First-principles data

Sn₂SiGeO₈ (Pm) / PBEsol / mean nearest-neighbour (NN) distance of silicon for a coordination number of 6: 1.847 angstrom / mean nearest-neighbour (NN) distance of germanium for a coordination number of 6: 1.922 angstrom
(110) beta-SiC surface, H-terminated 14.0 Å slab / PBE / slab thickness between the outermost non-H nuclei: 12.36 angstrom / shortest distance between non-H atoms: 1.875 angstrom
LaNiSi2 (Cmcm), (001) surface, 8.2 Å film / LDA / work function: 4.01 eV
(101̄1) CoAl surface (R3̄m), 9.3 Å thick film / PBE / surface energy: 1.15 J m⁻²
InAlPSb (R3m) / PBEsol / lattice parameter a: 4.212 angstrom / length of lattice vector c: 21.09 angstrom
(010) CoAl₇ surface (C2/m), 4.3 Å thick film / PBEsol / work function: 4.32 eV
beta-Ge₃N₄, Al substitutional on Ge (Al_Ge), 1 out of 12 / PBEsol (remark: doubtful: the moment doesn't fit the electron count, so bands are partly filled on this k-mesh) / total spin moment per cell: 0.826 Bohr magnetons / largest atomic spin magnetic moment: 0.154 Bohr magnetons
Mg₃H₄Se₅ (P3̄m1) / PBE+D3(BJ) / lattice parameter a: 4.064 angstrom / length of lattice vector c: 15.12 angstrom
SnGeSb4Te8 (Cm), sheet, 1 layer / PBE+D3(BJ) / E_f: -0.07 eV per atom
(101̄0) HfN surface (P6₃/mmc), 5.5 Å thick film / MS2 (remark: doubtful: it includes the strain energy of another functional's geometry) / surface energy: 2.25 J m⁻²
MoCoNiCu (I4̄m2) / EAM (force field) / cell volume per atom: 12.3 Å³/atom
Na₃Y₃Se₅S (Cm) / PBEsol / average high-frequency dielectric constant: 6.074 / static refractive index n(0) averaged over directions: 2.465
(111) L12 MnNi₃ surface, 6.2 Å thick film / PBE / work function: 4.76 eV
HfSSe (C2/m) / HSE06@PBE / calculated bandgap: 1.18 eV
BaCaF4 (R-3m), (11-20) surface, 6.3 Å film / HSE06@PBE / calculated bandgap: 7.23 eV
EuAl₂Ga₂ (I4/mmm) / PET-OMat-S (machine-learned potential) (remark: doubtful: the cell and its end members may not have kept one structure) / ΔE_mix vs. I4/mmm EuGa₄ and I4/mmm EuAl₄: -53.52 meV atom⁻¹
ZrGeO₄ (F222), F substitutional on O (F_O) (3-fold site), +1.5% biaxial strain in the (110) plane (indexed on the ordered cell), 1 in 20 / LDA / lattice parameter a: 5.415 angstrom / b-axis lattice constant: 5.437 angstrom / length of lattice vector c: 10.35 angstrom / average distance from the dopant site to its 3 nearest neighbors: 2.270 angstrom / atomic volume change ΔΩ/Ω0: 3.236 %
LaB₆ (Pm3̄m), neutral missing La atom (V_La), calculated in a cell of 28 atoms / rSCAN / density of states N(E) averaged over approximately EF ± 0.4 eV: 0.058 states/eV per atom
(010) ordered Zr₀.₅Ti₀.₅Si₂ surface (Amm2), 7.2 Å thick film / PBE / density of states N(E) averaged over approximately EF ± 0.2 eV: 0.703 states/eV per atom
ZrSi₂O₆ (C222) / PBEsol / lattice parameter a: 5.187 angstrom / b-axis lattice constant: 9.909 angstrom / length of lattice vector c: 6.006 angstrom / ρ: 2.619 g/cc / mean nearest-neighbour (NN) spacing: 1.659 angstrom / mean nearest-neighbour (NN) distance of silicon for a coordination number of 4: 1.623 angstrom
monoclinic InSe, 2D sheet, number of layers: 4 / PBE0@PBE / CBM depth below vacuum: 3.68 eV [measured: InSe (layered, R3m): electron affinity = 4.45 eV (few layers)]
CoNiSi (F4̄3m), neutral Ni-on-Co antisite defect (Ni_Co), 24-atom simulation cell, with respect to the elemental phases / PW91 (remark: doubtful: it includes the strain energy of another functional's geometry) / formation energy: -0.44 eV
stibnite Sb₂S₃ / r2SCAN+D3(BJ) / lattice parameter a: 11.44 angstrom / b-axis lattice constant: 3.833 angstrom / length of lattice vector c: 11.16 angstrom / ρ: 4.610 g/cc / mean nearest-neighbour (NN) spacing: 2.506 angstrom / mean interlayer spacing ⟨d⟩: 5.720 angstrom [measured: a = 11.305, b = 3.836, c = 11.223 Å (225 K, diffraction, on the paper's own axes), density = 4.6276 g/cm³ (stibnite, 298 K, X-ray diffraction)]
(112̄0) ordered AlP₀.₅As₀.₅ surface (R3m), 9.9 Å thick film / revPBE / E_vac − E_VBM: 5.41 eV
(112̄0) SnSi₂Ge₃ surface (P3m1), H-terminated 4.1 Å slab / WC / CBM depth below vacuum: 2.86 eV
C49 ZrSi₂, neutral missing Si atom (V_Si) (next to 2 Si and 6 Zr), Si-rich limit, 30-atom supercell / r²SCAN / formation energy: 1.03 eV
Ga₂Al₂N₃As (Pm), C substitutional on N (C_N) (site 2 of 3), 8.33% C doping / PBEsol / density of states N(E) averaged over approximately EF ± 0.4 eV: 0.059 states/eV per atom
MnPdAs (P31m), neutral Mn-on-As antisite defect (Mn_As) (next to 6 Mn and 3 Pd), 27-atom simulation cell, with respect to the elemental phases / PBE / formation energy: 2.00 eV
Cr₅Te₈ (P3̄m1), vanadium substitutional on Cr (site 2 of 3), 10% V doping / LDA / density of states N(E) averaged over approximately EF ± 0.4 eV: 0.572 states/eV per atom / electron spin polarization in an energy window around EF: 39.14 % / total spin moment per cell: 25.43 Bohr magnetons / largest atomic spin magnetic moment: 3.435 Bohr magnetons
Hf₃VN₄ (Cmmm), C substitutional on N (C_N) (next to 5 Hf and 1 V), 1 out of 16 / PBEsol / density of states N(E) averaged over approximately EF ± 0.4 eV: 0.366 states/eV per atom / electron spin polarization in an energy window around EF: 4.59 % / total spin moment per cell: 4.283 Bohr magnetons / largest atomic spin magnetic moment: 1.065 Bohr magnetons
Hf₂AlRu₃ (P3̄m1) / PBEsol / bare c-axis plasma frequency ωp,c: 4.822 eV / mean ρ0 × λ over crystal directions: 15.94 10⁻¹⁶ Ω m² / bulk resistivity × MFP, basal plane: 18.71 10⁻¹⁶ Ω m² / c-axis resistivity scaling figure of merit (ρ0λ): 12.31 10⁻¹⁶ Ω m² / ΔE_mix vs. Pm3̄m HfRu and Pm3̄m AlRu: -35.46 meV atom⁻¹ / VRH Poisson's ratio: 0.299
Zn₂PBr (R3m), 2D sheet, 1-layer / PBE+D3(BJ) / cleaving energy: 0.30 J m⁻²